Computed values

Compound & Space group & Case & Theory & Remark & Result & experiment \\
\hline
CaSi$_2$ & C2/m, No. 12 & - & DFT (PBEsol) & - & electronic density of states near the Fermi level (within about 0.4 eV) 0.294 states/eV per atom & - \\
Bi$_2$HfNi$_2$Sr & R3m, No. 160 & aluminum at the nickel position (4-fold site), 25% Al doping & DFT (PBEsol) & - & electronic density of states near the Fermi level (within about 0.4 eV) 0.384 states/eV per atom & - \\
ZrV2 & I41/amd & Ti substituting for Zr, under -1.2% of biaxial strain in the (001) plane, 1 in 8 & DFT (PBEsol) & - & length of lattice vector a 5.068 Å; lattice parameter c 7.335 Å; average bond length at the dopant site (16 nearest neighbors) 2.982 Å; ΔV/V (per-atom volumes) -0.998 % & - \\
Ge$_2$HfO$_8$Sn & P2, No. 3 & - & r2SCAN meta-GGA & - & volume per atom 10.6 A^3/atom & - \\
alpha-OTi(010) & - & 4.1-Å-thick slab & DFT (PBEsol) & - & electronic density of states near the Fermi level (within about 0.2 eV) 0.506 states/eV per atom & - \\
Se$_4$SnTi(110) & Imma, No. 74 & 5.2-Å-thick slab & MACE-MPA-0 (machine-learned potential) & - & surface energy 0.18 J m-2 & - \\
ordered ZnSe$_{0.5}$Te$_{0.5}$(11$\bar{2}$0) & P3m1, No. 156 & 8.2-Å-thick slab & HSE06@PBE & - & computed electronic band gap 2.89 eV & bulk ZnSe0.5Te0.5 (alloy, F-43m): band gap 2.3 eV \\
Fe2CoNi & P4/mmm & (110) surface, 4.1 Å film & DFT (PBEsol) & - & electron work function 4.91 eV & - \\
NiSi & - & (001) film, around 8 angstroms thick, outermost silicon swapped out for aluminum & DFT (PBEsol) & - & computed electronic band gap 0.00 eV & - \\
CoTe2 & Pnnm & Ni substituting for Co, 1 in 8 & DFT (PBEsol) & - & ΔE$_{sub}$ 0.05 eV & - \\
1T-Se$_2$Ti & P$\bar{3}$m1, No. 164 & neutral selenium monovacancy, cell size N$_{atoms}$ = 27 & PBE+D3(BJ) & - & average displacement of first-nearest-neighbor atoms away from the defect site 0.284 Å; greatest distance moved by any host atom 0.286 Å & - \\
In$_2$O$_3$(100) & C2/m, No. 12 & 5.8-Å-thick slab & DFT (PBEsol) & - & computed smallest valence-to-conduction band gap at the same k-point 0.791 eV & bulk In2O3 (Ia-3): band gap 2.93 eV (single crystal, photoelectron spectroscopy) \\
CuAu-ordered CuInSe$_2$ & - & neutral oxygen interstitial defect, cell size N$_{atoms}$ = 32 & r2SCAN meta-GGA & - & greatest distance moved by any host atom 0.490 Å & - \\
GeN$_2$OSi & - & (100) film, with a thickness of about 10 Å, orientation given in the ordered crystal's own axes & DFT (PBE) & - & E$_{vac}$ − E$_{CBM}$ 3.82 eV & - \\
SnSiGeO6 & P1 & - & rigid-ion Morse (force field) & - & transverse sound velocity v$_t$ of the polycrystalline aggregate 1.907 km s⁻¹; Debye characteristic temperature from elastic data 245.9 K & - \\
Cu$_3$Ni$_2$(001) & Immm, No. 71 & 12.4-Å-thick slab & optB88-vdW & doubtful: the run may have ended in a false, metastable or unconverged electronic or spin state & electron work function 5.05 eV & - \\
ordered In$_{0.5}$Ga$_{0.5}$Se & - & sheet & DFT (PBEsol) & - & formation energy from the elements -0.43 eV per atom & - \\
R-Nb2O5 & C2/m & (100) surface, 12.9 Å film & DFT (PBEsol) & - & E$_{vac}$ − E$_{CBM}$ 4.43 eV & Nb2O5 (phase not stated): electron affinity 4.33 eV \\
Cd$_3$Se$_2$Te & P$\bar{3}$m1, No. 164 & bromine at the tellurium position, 1-in-4 replacement & r2SCAN meta-GGA & - & length of lattice vector a 4.109 Å; lattice parameter c 10.10 Å; average bond length at the dopant site (6 nearest neighbors) 3.051 Å; ΔV/V (per-atom volumes) -0.407 % & - \\
Al$_2$AsIn$_2$P$_3$ & R3m, No. 160 & cadmium at the aluminum position (next to 3 As and 1 P), 1-in-8 replacement & DFT (PBE) & doubtful: the moment doesn't fit the electron count, so bands are partly filled on this k-mesh & net spin magnetization integrated over the cell 0.555 Bohr magnetons; maximum local spin moment 0.054 Bohr magnetons & - \\
B2AlAsSb2 & P3m1 & Se substituting for Sb (4-fold site), 1 in 8 & DFT (PBEsol) & - & length of lattice vector a 3.787 Å; lattice parameter c 9.378 Å; average bond length at the dopant site (4 nearest neighbors) 2.239 Å; ΔV/V (per-atom volumes) -1.337 % & - \\
LiTi2O4 & I41/amd & neutral Ti vacancy, 28-atom cell & GFN1-xTB (tight binding) & - & electronic density of states near the Fermi level (within about 0.4 eV) 0.001 states/eV per atom & - \\
Al4P2AsSb & P1 & neutral As-on-P antisite (site 2 of 2), 32-atom cell, from the pure elements & DFT (PBE) & - & formation energy 0.18 eV & - \\
N$_4$NbO$_2$Sc$_2$Ta & Amm2, No. 38 & - & MACE-MPA-0+D3(BJ) (machine-learned potential) & - & Γ-point frequency of the computational cell's topmost phonon branch 773.2 cm⁻¹; energy relative to the composition-weighted average of ScNbN$_2$O and ScTaN$_2$O in their Cmmm forms 5.288 meV/atom & - \\